compound  space group  case  method  remark  top optical phonon [cm-1]  experiment
o-hafnium oxide  Pca21, #29  pressure: 10 GPa  r2SCAN meta-GGA  without LO-TO splitting  784  HfO2 (monoclinic, P21/c) at ambient pressure: highest zone-centre phonon 774 cm⁻¹ (highest Raman-active mode, Raman spectroscopy)
Sc2Te  I4/mmm  -  PET-OMAD-S (machine-learned potential)  without LO-TO splitting  282  -
trigonal CdZn5S4Se2  P3m1, #156  [11-20]–[1-100] shear strain: +1.12%  Stillinger-Weber (force field)  without LO-TO splitting  458  -
tetragonal Ga2SiS  I-42d, #122  uniaxial strain ∥ [100]: -1%  GGA-PBEsol  without LO-TO splitting  404  -
monoclinic Ag2PbO2 (silver plumbite)  C2/c, #15  +2.4% (010) biaxial strain  GGA-PBEsol  without LO-TO splitting  471  -
tetragonal RbLi2VO4  I-42m, #121  same cell size and shape as KLi2VO4  GGA-PBEsol  without LO-TO splitting  832  -
tetragonal YAsTe  P4/nmm, #129  pressure: 4.5 GPa  PET-OMat-S (machine-learned potential)  without LO-TO splitting  201  -
rhombohedral Al2O3 (alumina)  R3m, #160  +1.5% (0001) biaxial strain  r2SCAN meta-GGA  without LO-TO splitting  815  unstrained Al2O3 (corundum, R-3c): highest zone-centre phonon 751 cm⁻¹ (ceramic, Raman backscattering)